formula; symmetry; system; method; remark; result; experiment
VMoS4; P-6m2; neutral S vacancy defect (Va_S) (next to 3 V), 24-atom cell; PBE+D3(BJ); -; "density of states within about 0.4 eV of the Fermi level 0.240 states/eV per atom; net spin moment of the cell 0.001 μB; largest spin moment on one atom 0.000 μB"; -
ZrP2; Pnma; -; PBE; -; density of states within about 0.4 eV of the Fermi level 0.183 states/eV per atom; -
HfTiCO; R3m; Sn substituting for Ti, 1 in 7; PBE; -; density of states within about 0.4 eV of the Fermi level 0.326 states/eV per atom; -
Fe3Sn; Fm-3m; -; revTPSS; -; "density of states within about 0.4 eV of the Fermi level 0.858 states/eV per atom; spin polarisation near the Fermi level -42.93 %; largest spin moment on one atom 2.551 μB"; Fe3Sn (P63/mmc): ordered moment 2.2 μB (for Fe, saturation magnetisation)
Fe; Cmcm; under +1.5% of biaxial strain in the (10-10) plane; LDA (VWN); doubtful; density of states within about 0.4 eV of the Fermi level 1.394 states/eV per atom; -
Ta6CN2; P312; neutral N vacancy defect (v_N) (site 1 of 2), 27-atom cell; PBE; -; density of states within about 0.4 eV of the Fermi level 0.443 states/eV per atom; -
CuTe; -; neutral Te antisite on the Cu site (Te_Cu) in a sheet, 32-atom cell; PBEsol; -; density of states within about 0.4 eV of the Fermi level 0.418 states/eV per atom; -
SnGe; F-43m; As at the Ge position (As_Ge), 25% As; LAK; doubtful; density of states within about 0.4 eV of the Fermi level 0.254 states/eV per atom; -
FeHfSi; Pnma; -; r2SCAN; -; density of states within about 0.4 eV of the Fermi level 0.406 states/eV per atom; -
MoWTaN3; R3; Nb at the W position (Nb_W), under +0.75% of biaxial strain in the (0001) plane, 1 in 4; r2SCAN; -; density of states within about 0.4 eV of the Fermi level 0.458 states/eV per atom; -
Ni3Co3Pd2Fe; P31m; -; PBEsol; doubtful; density of states within about 0.4 eV of the Fermi level 1.054 states/eV per atom; -
MoNbSe4; P-6m2; W at the Mo position (W_Mo), 1 in 4; GFN1-xTB (tight binding); doubtful: it relaxed to a cell whose proportions differ from the given one's by over 8%; density of states within about 0.4 eV of the Fermi level 0.529 states/eV per atom; -
Pd3SrO4; Pm-3n; P at the O position (P_O), 1 in 16; PBEsol; -; density of states within about 0.4 eV of the Fermi level 0.276 states/eV per atom; -
antiperovskite InSc3N; -; Pb at the In position (Pb_In), 25% Pb; r2SCAN; -; density of states within about 0.4 eV of the Fermi level 0.489 states/eV per atom; -
NiSi2; Fm-3m; -; RPBE; doubtful; density of states within about 0.4 eV of the Fermi level 0.273 states/eV per atom; -
Ni3Co3Fe2; Pmmm; Pt at the Co position (Pt_Co) (next to 2 Co, 4 Fe and 6 Ni), 8.33% Pt; r2SCAN; doubtful: the average over energy may be far from the value at the Fermi level itself, and can even change the other way; density of states within about 0.4 eV of the Fermi level 0.640 states/eV per atom; -
PtIr3Cu6; P-6m2; Pb at the Pt position (Pb_Pt), 14.3% Pb; PBEsol; -; density of states within about 0.4 eV of the Fermi level 0.802 states/eV per atom; -
Al2PdLi; Fm-3m; -; optB88-vdW; -; density of states within about 0.4 eV of the Fermi level 0.222 states/eV per atom; -
MoWAs2I2; -; ultrathin sheet; optB88-vdW; -; density of states within about 0.4 eV of the Fermi level 0.460 states/eV per atom; -
Ti2CSn MAX phase; P63/mmc; neutral C self-interstitial (C_i), under +1.6% of biaxial strain in the (0001) plane (on the ordered crystal's own axes), 32-atom cell; PBEsol; -; density of states within about 0.4 eV of the Fermi level 0.505 states/eV per atom; -
MoW3Si8; Cmmm; neutral W vacancy defect (v_W) (site 1 of 2), 36-atom cell; PBE; -; density of states within about 0.4 eV of the Fermi level 0.135 states/eV per atom; -
Ru2LaSi2; I4/mmm; Sb at the Si position (Sb_Si), 10% Sb; PBEsol; -; density of states within about 0.4 eV of the Fermi level 0.483 states/eV per atom; -
NbWS2Se2; P-6m2; neutral S-on-Se antisite, 24-atom cell; r2SCAN+rVV10; -; density of states within about 0.4 eV of the Fermi level 0.361 states/eV per atom; -
Pd2SrAs2; I4/mmm; La at the Sr position (La_Sr), 1 in 5; PBE; -; density of states within about 0.4 eV of the Fermi level 0.417 states/eV per atom; -
CuAl; R-3m; neutral C interstitial (C_i), 32-atom cell; PBEsol; -; density of states within about 0.4 eV of the Fermi level 0.321 states/eV per atom; -
TaWMo2Se8; Pmm2; -; r2SCAN+rVV10; doubtful; density of states within about 0.4 eV of the Fermi level 0.258 states/eV per atom; -
Ir3LaB2; P6/mmm; -; PBEsol; -; "density of states within about 0.4 eV of the Fermi level 0.378 states/eV per atom; highest zone-centre vibration of the computed cell 690.7 cm⁻¹"; -
ZrHf; P-6m2; neutral Zr vacancy defect (v_Zr), 36-atom cell; optB88-vdW; -; density of states within about 0.4 eV of the Fermi level 1.006 states/eV per atom; -
FeCdO2; R-3m; -; PBEsol; -; "density of states within about 0.4 eV of the Fermi level 0.606 states/eV per atom; spin polarisation near the Fermi level -93.63 %; largest spin moment on one atom 3.694 μB"; -
C15 Ir2Sc; Fd-3m; -; PBE; -; density of states within about 0.4 eV of the Fermi level 0.737 states/eV per atom; -
W2CTa; R-3m; -; PBE; -; density of states within about 0.4 eV of the Fermi level 0.572 states/eV per atom; -
PtRu5; P-6m2; Ag at the Ru position (Ag_Ru) (site 3 of 3), under +1.5% of biaxial strain in the (0001) plane, 1 in 20; r2SCAN; -; density of states within about 0.4 eV of the Fermi level 1.022 states/eV per atom; -